Computed values

In<sub>2</sub>Ga<sub>2</sub>AlN<sub>5</sub> [R3m, #160] was studied in DFT-HSE06, where its theoretical band gap equals 1.60 eV.
Within PET-OMat-S (machine-learned potential), zinc silicon diarsenide (ZnSiAs<sub>2</sub>) [R3m, #160] (remark: metallic, and in good metals electrons carry most of the heat; the lattice part leaves out scattering by electrons, so may be too high) is found to have a mean lattice thermal conductivity at 300 K of 11.52 W/(m K), a lattice thermal conductivity across the c axis at 300 K of 13.10 W/(m K), a lattice thermal conductivity along the c axis at 300 K of 8.363 W/(m K) and a mean lattice thermal conductivity at 300 K with a single isotope of each element of 11.74 W/(m K). Experiment gives ZnSiAs2 (I-42d) a thermal conductivity of 14 W/(m K) (300 K) and a thermal conductivity of 0.14 W/(cm K), or 14 W/(m K) (300 K).
Within DFT-r2SCAN, BeZn<sub>3</sub>Te<sub>4</sub> [R3m, #160] (shear strain of +4.5% between the [1-100] and [0001] directions) is found to have a lowest optical phonon at the zone centre (negative if imaginary) of 36.00 cm⁻¹, a mean electronic relative permittivity of 7.592 and a long-wavelength refractive index (mean over directions) of 2.755.
AgCuPbSiTe<sub>4</sub> [I-4, #82] was studied in HSEsol (remark: doubtful), where its electron effective mass equals 0.65 electron masses.
Within DFT-r2SCAN, Pb<sub>2</sub>Sc<sub>2</sub>STe<sub>4</sub> [R3m, #160] (remark: doubtful: it includes the strain energy of another functional's geometry) is found to have a formation energy of -0.96 eV per atom.
Within rVV10, SnPtSSe3 [P3m1] (remark: without LO-TO splitting) is found to have a highest zone-center phonon of 283 cm⁻¹.
Within DFT-r2SCAN, NiCuAl [Cmcm] (+2.4% biaxial strain in the (010) plane) is found to have a density of states within about 0.2 eV of the Fermi level of 0.289 states/eV per atom, an energy relative to the unstrained cell of 11.69 meV/atom and a mean in-plane stress, positive in tension of 6.428 GPa.
Within DFT-PBEsol, SbInSe3 [P21/m] is found to have an electron effective mass of 0.17 electron masses.
Within DFT-r2SCAN, TaPd [P4/nmm, #129] (+3% (001) biaxial strain) is found to have a lowest optical phonon at the zone centre (negative if imaginary) of 126.2 cm⁻¹.
Within DFT-r2SCAN, Ba2SrAs2 [P-3m1] is found to have a theoretical smallest direct gap of 1.000 eV.
Ag2ZnSiSeS3 [P1] was studied in DFT-r2SCAN, where its formation energy equals -0.59 eV per atom.
Within AM05+SOC, L12 CrNi<sub>3</sub> (+1% axial strain in the [001] direction) is found to have a magnetic moment of 0.54 μB per atom.
Within DFT-r2SCAN, Cs<sub>3</sub>KLi<sub>2</sub>P<sub>2</sub> [Pm, #6] (shear strain of +1.12% between the [001] and [010] directions) is found to have a static dielectric constant of 14.7.
Ba<sub>2</sub>SrCaCu [P4/mmm, #123] (using the Ba<sub>2</sub>SrCaAg cell parameters) was studied in HISS+SOC, where its density of states within about 0.2 eV of the Fermi level equals 0.985 states/eV per atom.
Within DFT-HSE06, zinc telluride (ZnTe) (-1.5% (001) biaxial strain) is found to have a theoretical band gap of 2.28 eV. As measured, unstrained ZnTe (cubic, F-43m) has a band gap of 2.2 eV (298 K).
NbIrCo [P6<sub>3</sub>/mmc, #194] (+1.2% axial strain in the [11-20] direction) was studied in PET-OMat-S (machine-learned potential), where its energy relative to the unstrained cell equals 1.992 meV/atom and its uniaxial stress, positive in tension equals 3.747 GPa.